DFT results

1. B1 CdO, point defect In<sub>Cd</sub>, 6.25% In substitution: r2SCAN meta-GGA density of electronic states g(E) within roughly 0.4 eV on either side of the Fermi level 0.036 states/eV per atom
2. MoW (space group C2/m): DFT (PBEsol) density of electronic states g(E) within roughly 0.4 eV on either side of the Fermi level 0.566 states/eV per atom
3. Al<sub>9</sub>Nb<sub>2</sub>Ti (space group C2/m), neutral point defect V<sub>Al</sub> (site 2 of 5), 36 atoms per supercell: DFT (PBEsol) density of electronic states g(E) within roughly 0.4 eV on either side of the Fermi level 0.403 states/eV per atom
4. LaPd<sub>5</sub>YZn<sub>5</sub> (space group P3m1): r2SCAN meta-GGA density of electronic states g(E) within roughly 0.4 eV on either side of the Fermi level 0.400 states/eV per atom
5. L12 Ni3Fe (space group Pm-3m): SCAN density of electronic states g(E) within roughly 0.4 eV on either side of the Fermi level 0.614 states/eV per atom, degree of spin polarisation around E<sub>F</sub> -58.01 %, largest atomic spin magnetic moment 3.153 μB [experiment: ordered moment = 2.97 μB (for Fe, neutron diffraction)]
6. B2 CoAl (space group Pm-3m), neutral H interstitial, 32-atom cell: DFT (PBE) (remark: doubtful) density of electronic states g(E) within roughly 0.4 eV on either side of the Fermi level 0.468 states/eV per atom, degree of spin polarisation around E<sub>F</sub> 3.17 %
7. HfN<sub>2</sub>Zr (space group P4/mmm): DFT (PBEsol) density of electronic states g(E) within roughly 0.4 eV on either side of the Fermi level 0.301 states/eV per atom
8. cubic P<sub>2</sub>Si, neutral point defect V<sub>Si</sub>, 24 atoms per supercell: DFT-LDA density of electronic states g(E) within roughly 0.4 eV on either side of the Fermi level 0.309 states/eV per atom
9. Ge<sub>2</sub>HfTi (space group Amm2), point defect Zr<sub>Hf</sub>, 25% Zr substitution: PBE+SOC density of electronic states g(E) within roughly 0.4 eV on either side of the Fermi level 0.508 states/eV per atom
10. Ca4InAuN2 (space group Amm2): DFT (PBEsol) density of electronic states g(E) within roughly 0.4 eV on either side of the Fermi level 0.323 states/eV per atom, frequency of the highest optical mode at Γ in the computed cell 469.1 cm-1, ΔE<sub>mix</sub> vs. P21/m Ca<sub>2</sub>AuN and P21/m Ca<sub>2</sub>InN 21.79 meV per atom
11. 4H hexagonal Ag, point defect Pt<sub>Ag</sub> (site 1 of 2), 6.25% Pt substitution: DFT (PBE) (remark: doubtful) density of electronic states g(E) within roughly 0.4 eV on either side of the Fermi level 0.315 states/eV per atom
12. CaF2-type NiSi<sub>2</sub>, point defect Zn<sub>Ni</sub>, 25% Zn substitution: rSCAN density of electronic states g(E) within roughly 0.4 eV on either side of the Fermi level 0.389 states/eV per atom
13. HfN<sub>2</sub>Ti (space group Pmmm), +0.5% in-plane biaxial strain, (100)-oriented (pseudocubic {110}): DFT (PBEsol) density of electronic states g(E) within roughly 0.4 eV on either side of the Fermi level 0.392 states/eV per atom
14. Co<sub>2</sub>GePtSi<sub>2</sub>Ti<sub>3</sub> (space group Amm2): r2SCAN meta-GGA density of electronic states g(E) within roughly 0.4 eV on either side of the Fermi level 0.677 states/eV per atom
15. Mo<sub>3</sub>N<sub>4</sub>Ta (space group C2/m): r2SCAN meta-GGA density of electronic states g(E) within roughly 0.4 eV on either side of the Fermi level 0.403 states/eV per atom
16. TiSSe (space group P3m1), Cl substituting for Se (site 3 of 3), 1 in 12: optB88-vdW density of electronic states g(E) within roughly 0.4 eV on either side of the Fermi level 0.306 states/eV per atom
17. Mo3ReS8 (space group Pmm2, no. 25): vdW-DF-cx density of electronic states g(E) within roughly 0.4 eV on either side of the Fermi level 0.238 states/eV per atom
18. rhombohedral Bi (space group R-3m): DFT (PBE) density of electronic states g(E) within roughly 0.4 eV on either side of the Fermi level 0.250 states/eV per atom
19. AlRu<sub>3</sub>SiY (space group P-6m2), point defect Lu<sub>Y</sub>, 1-in-6 replacement: DFT (PBEsol) density of electronic states g(E) within roughly 0.4 eV on either side of the Fermi level 0.923 states/eV per atom
20. CoAgCu2 (space group Pmm2): DFT (PBEsol) density of electronic states g(E) within roughly 0.4 eV on either side of the Fermi level 0.848 states/eV per atom, degree of spin polarisation around E<sub>F</sub> -61.67 %, largest atomic spin magnetic moment 1.580 μB
21. Al<sub>3</sub>Rh<sub>2</sub>Ru (space group P-3m1): SCAN density of electronic states g(E) within roughly 0.4 eV on either side of the Fermi level 0.193 states/eV per atom
22. GeSi<sub>3</sub>Ti<sub>2</sub> (space group P2/c), point defect Nb<sub>Ti</sub> (14-fold site), 8.33% Nb substitution: DFT (PBEsol) density of electronic states g(E) within roughly 0.4 eV on either side of the Fermi level 0.336 states/eV per atom
23. GeSiW (space group P4/nmm): AM05 density of electronic states g(E) within roughly 0.4 eV on either side of the Fermi level 0.201 states/eV per atom
24. filled skutterudite EuOs<sub>4</sub>Sb<sub>12</sub>, neutral point defect Os<sub>Sb</sub>, 34 atoms per supercell: DFT (PBE) (remark: doubtful) density of electronic states g(E) within roughly 0.4 eV on either side of the Fermi level 0.431 states/eV per atom, degree of spin polarisation around E<sub>F</sub> 41.38 %